As measured, KSmS2 (R-3m) has a volume of 26.78 Å³/atom (293 K, diffraction). When KSmS2 in R-3m is calculated with PBEsol, the average volume per atom is 26 Å³ per atom.
We ran vdW-DF2 on a (100) thin film of BaMnFeP2 (about 8 Å thick, with V for the outermost Mn) and found that its total magnetic moment per atom is 0.6 μB/atom.
We ran HSE06 on Au_Pt (site 3 of 4) in Nb2Pt9Al in P4/mmm (1 in 18) and found that its substitution energy E_sub is 1.7 eV.
When MnCo3Ni6 in P21/m is calculated with HSE06, the calculated band-gap energy is 0.0 eV.
When a (10-10)-oriented surface of IrAlF6 in R-3 (7.1 Å film) is calculated with r2SCAN+rVV10, the calculated band-gap energy is 0.7 eV.
We ran HSE06 on a neutral F vacancy in LiRaFeF6 in P312 (27-atom cell) and found that its calculated largest energy gap near the Fermi level is 1.921 eV, its calculated electronic gap between occupied and empty levels is 0.430 eV, its total spin moment m_s of the cell is 14 μB and its max. atomic spin moment m_s is 4.263 μB.
When a (100)-oriented surface of BaPd2Sb2 in P4/nmm (4.7 Å film) is calculated with HSE06 (remark: doubtful: it includes the strain energy of another functional's geometry), the surface formation energy is 0.6 J/m².
We ran PET-OMat-S (machine-learned potential) on Mg_In (site 3 of 7) in In7AlP2Sb6 in Pm (1 in 14) and found that its substitution energy E_sub is -0.2 eV.
When a (101)-oriented surface of Fe3Pt2Pd in P4/mmm (10.4 Å film) is calculated with rev-vdW-DF2, the total magnetic moment per atom is 1.6 μB/atom.
We ran HSE06 on TaRh3 in P63/mmc (remark: doubtful: it includes the strain energy of another functional's geometry) and found that its E_form is -0.8 eV/atom.
We ran r2SCAN on Rb3KNa2Li2Te4 in Fmm2 and found that its E_form is -1.2 eV/atom.
When Hf6CuZn5 in Immm is calculated with mBEEF, the average DOS within approximately ±0.4 eV of the Fermi level is 0.664 states/eV per atom.